Calculations on an AlB2-type zirconium boride(11-20) slab (7.9 Å thick film) with r²SCAN yield an electronic density of states near the Fermi level (within about 0.2 eV) of 0.393 states/eV per atom.
With GGA-PBE, we obtain for InAl2P3 (P3m1) a volume per atom of 22.6 Å³ per atom.
Calculations on W₂Re₂S₄TeSe₃ (Pm, monoclinic) with PET-OMat-S (machine-learned potential) (remark: doubtful: it includes the strain energy of another functional's geometry) yield a WReS₂Se₂–WReS₂Te₂ mixing energy (Pm endmembers as reference) of 3.021 meV/atom.
Calculations on a two-dimensional (2D) nanosheet of WMoSeTe₃ (P2₁/m, monoclinic) (2-layer stack) with r2SCAN+rVV10 yield a theoretical energy band gap of 1.18 eV.
With GGA-PBE, we obtain for MnTiSb2 (P-3m1) a lattice parameter a of 3.994 Å, a unit-cell edge length c of 6.153 Å, a crystallographic density Dx of 6.766 g/cm^3, an average nearest-neighbor distance of 2.750 Å and a minimum nearest-neighbour distance of 2.727 Å.
With r²SCAN, we obtain for N substituting for O in calcite CaCO3 (R-3c) (1 in 24) a net μ_spin per cell of 1 μB.
Calculations on a MoAl₁₂(001) slab (Im-3, cubic) (3.8 Å thick film) with DFT-LDA yield an electronic density of states near the Fermi level (within about 0.2 eV) of 0.713 states/eV per atom.
With PET-OMAD-S (machine-learned potential), we obtain for Al₂B₃As₅ (R3m, rhombohedral) an enthalpy of formation of 0.03 eV/atom.
Calculations on Co₂NiRuSi₈ (P4/mmm, tetragonal) with GFN1-xTB (tight binding) (remark: doubtful: it relaxed to a cell whose proportions differ from the given one's by over 8%) yield a volume per atom of 14.7 Å³ per atom.
With GGA-PBE, we obtain for neutral Si on the Au site (Si(Au)) in CoAuSi₄ (C2/m, monoclinic) ((10-10) biaxial strain ε = -0.8% (indexed on the ordered crystal's axes), 24 atoms per cell) an electronic density of states near the Fermi level (within about 0.4 eV) of 0.330 states/eV per atom.
Calculations on Lu2AlGaO6 (R3) with GGA-PBEsol yield a conduction-band effective mass of 0.38 mₑ.
With GGA-PBE, we obtain for a LiBeAs(100) slab (P4/nmm, tetragonal) (9.4 Å thick film) an average nearest-neighbor distance of 2.373 Å, a separation of the film's two opposite outermost atomic planes of 7.722 Å and a minimum nearest-neighbour distance of 2.189 Å.
With GGA-PBE, we obtain for the (11-20) surface of AgCoNiAl3 (P3m1) (4.2 Å film) an electronic density of states near the Fermi level (within about 0.2 eV) of 0.825 states/eV per atom.
Calculations on the (110) surface of Pb2SSe (P4/mmm) (12.0 Å film) with HSE06@PBE yield an ionization potential of 4.63 eV.
With r²SCAN, we obtain for W substituting for Mo (site 2 of 2) in MoN (P63/mmc) (25% W) an electronic density of states near the Fermi level (within about 0.4 eV) of 0.371 states/eV per atom.
Calculations on Zr incorporated on the Ta sublattice (Zr(Ta)) in ferroelectric lithium metatantalate (1 out of 8) with GGA-PBE yield a theoretical width of the largest electronic gap close to EF of 3.626 eV and a theoretical highest occupied to lowest unoccupied eigenvalue gap of 0.000 eV. In the lab, undoped LiTaO3 (R3c) shows a band gap of 4.8 eV (powder, UV-vis diffuse reflectance).
Calculations on K₂Na₂H₄Se₃S (Cm, monoclinic) with PET-OMat-S+D3(BJ) (machine-learned potential) yield a volume per atom of 21.4 Å³ per atom.
Calculations on a two-dimensional (2D) nanosheet of W₂SSe₃ (P2/m, monoclinic) (2-layer stack) with HSE06@PBE yield an E_vac − E_CBM of 3.62 eV.
With HSE, we obtain for Li₃PSe₃S (Cm, monoclinic) a theoretical energy band gap of 3.08 eV.
Calculations on a WFe₂Al(110) slab (Fm-3m, cubic) (8.3 Å thick film) with vdW-DF (remark: not the ground state) yield a total magnetic moment per atom of 0.22 Bohr magnetons per atom.
With GGA-PBEsol, we obtain for Sn substituting for As in K2GeAs2 (C2/c) (1 in 12) (remark: doubtful: it includes the strain energy of another functional's geometry) a ΔE_sub of 1.20 eV.
Calculations on Te incorporated on the As sublattice (Te(As)) in MgCdSi₂As₄ (I-4, tetragonal) (1 out of 20) with GGA-PBEsol (remark: doubtful) yield a ΔE_sub of 0.84 eV.
Calculations on an In₅N₂As₃(11-20) slab (R3m, rhombohedral) (5.9 Å thick film) with PET-OMAD-S (machine-learned potential) yield a γ_surf of 0.48 J m-2.
Calculations on As incorporated on the Te sublattice (As(Te)) (site 2 of 2) in Cd₅S₂SeTe₂ (Cm, monoclinic) (1 out of 6) with DFT-LDA (remark: doubtful) yield a net μ_spin per cell of 0.277 μB and a highest spin moment of any atom of 0.048 μB.